Calculated properties

crystal	symmetry	system	method	result	lab value
Cs2Zn3SiP4	C222	-	LAK	volume 24.7 Å³ per atom	-
ordered CoGa0.5Al0.5	Fm-3m	-	r²SCAN	volume 11.5 Å³ per atom	-
Ti3SiN2	P63/mmc	-	r²SCAN	volume 11.3 Å³ per atom	-
Fe2Ir	Cmcm	(001) surface	r²SCAN	surface energy 2.47 J/m²	-
CaPdSb (101)	Pnma	-	r2SCAN+rVV10	work function 3.16 eV	-
Ba3Sb2O8	R-3m	-	HSE06	theoretical least direct gap 4.67 eV	-
Pr12Ni6Tl	Im-3	(100) surface, another cut, no spin	r²SCAN	surface energy 0.99 J/m²	-
Cu7Mn11O24	P1	-	r2SCAN+U	bulk modulus 164 GPa	-
Ga2GeTe	I-42d	-	PBEsol	volume 26.3 Å³ per atom	-
ZrMoN	P4/nmm	-	r2SCAN+DMFT at 600 K	magnetic ions' share of the states at the poorer edge of the gap by DMFT, taken as 0 if there is no gap or a wide band sets it 0.00 %	-
CaAg2Te2 (10-11)	P-3m1	-	r²SCAN	surface energy 0.23 J/m²	-
Hf4IrAg	P4/mmm	-	r²SCAN	bulk modulus 142 GPa	-
HfNi4As2	P42/mnm	-	r²SCAN	bulk modulus 191 GPa	-
CuAl8	I4/mmm	-	r²SCAN	magnetic moment 0.00 μB per atom	-
Fe3Rh	P4/mmm	-	r²SCAN	density 8.93 g/cm³; energy above competing phases -13 meV/atom; cohesive energy 5.02 eV/atom; states at Fermi level 0.32 per eV per atom	-
MgAl2O4 spinel	Fd-3m	-	a learned potential, Reuss's bound at 300 K, on a structure that the potential relaxed and DFT didn't	Reuss bulk modulus at 300 K by a learned potential 199.1 GPa	bulk modulus = 196 GPa (spinel, from measured single-crystal elastic constants)
RuSi4P4	P1	-	HSE06	theoretical band gap 2.23 eV	band gap = 1.9 eV (powder, diffuse reflectance)
Ba3SiI2 (101)	Fddd	-	r2SCAN+rVV10	surface energy 0.44 J/m²	-
hexagonal MnPtGa (10-12)	P63/mmc	-	r²SCAN	surface energy 1.33 J/m²	-
KMgP	P63/mmc	-	HSE06	theoretical band gap 1.79 eV	-
elpasolite Rb2NaYF6	-	-	r²SCAN	density 3.83 g/cm³; energy above competing phases 3 meV/atom; cohesive energy 4.78 eV/atom	-
As16S17	P1	element: As	r2SCAN, initial state alone	mean initial-state estimate of the As 3d5/2 binding energy 40.70 eV; range of the initial-state estimates of As 3d5/2 over the sites 0.63 eV	-
LaMn2GeN (100)	Cmcm	-	r²SCAN	surface energy 1.39 J/m²	-
La4Zn2O (103)	I4/mmm	-	r²SCAN	surface energy 0.90 J/m²	-
NaSbTe2	R-3m	-	r²SCAN	formation energy -0.54 eV per atom	-
Ta2SeS2	P21/m	-	r²SCAN	shear modulus 51 GPa; Young's modulus 128 GPa	-
KC4H4O5N2SF·H2O	P-1	-	HSE06+D3	formation energy -0.94 eV per atom	-
ScTi2N3	P-3m1	-	r2SCAN, at 300 K with vibrations	volume at 300 K with vibrations by r2SCAN 10.13 Å³ per atom	-
Ba(N3)Cl (001)	P21/m	-	r²SCAN	surface energy 0.19 J/m²	-
NaFe2GeN (110)	Cmcm	-	r²SCAN	surface energy 1.06 J/m²	-
ThFe4B	P6/mmm	-	r²SCAN	largest atomic moment 2.76 μB; magnetisation 0.00 T; size of the spin polarisation at Fermi level 0.00 %; lead of parallel spins over the best other order -37 meV per magnetic atom	-
SrZn2N2	P-3m1	-	an optimally tuned hybrid (PBE-based)	tuned share of exact exchange at short range 15.8 %; spread of the Wannier function that it's tuned on 2.63 Å²	-